Simulation summary

crystal & symmetry & system & functional & remark & theoretical band gap [eV] & experiment \\
\hline
PtS & P42/mmc & at 3 GPa & r2SCAN & doubtful: two programs disagree under PBEsol & 0.75 & PtS (tetragonal, B17, P42/mmc): band gap 0.64 eV (polycrystal, thermal gap, p-type) \\
TiRuCuSn & I$\bar{4}$m2, no. 119 & on the lattice of TiRuIrSn & OFR2 & - & 0.00 & - \\
AuCdAlTe$_{3}$ & Cm, no. 8 & - & HSE06 & - & 0.74 & - \\
InGaS$_{3}$ & Cmc2$_{1}$, no. 36 & -3% uniaxial strain along [100], other dimensions held & rVV10 & - & 1.40 & unstrained InGaS3 (P61): band gap 2.73 eV (imaging spectroscopic ellipsometry) \\
ordered Si$_{0.5}$Sn$_{0.5}$ & I2$_{1}$2$_{1}$2$_{1}$, no. 24 & - & evGW@r²SCAN & - & 0.59 & - \\
Cu3Au-type TaIr$_{3}$ & - & at 6 GPa & r2SCAN & - & 0.00 & - \\
MgMn$_{2}$Se$_{2}$Te & Imm2, no. 44 & on the lattice of MgZn2Se2Te & PBEsol+DMFT & - & 2.61 & - \\
ZnGeP$_{2}$ & P$\bar{4}$m2, no. 115 & - & rMGGAC & - & 0.99 & ZnGeP2 (I-42d): band gap 2.0 eV (single crystal, absorption edge and electroreflectance) \\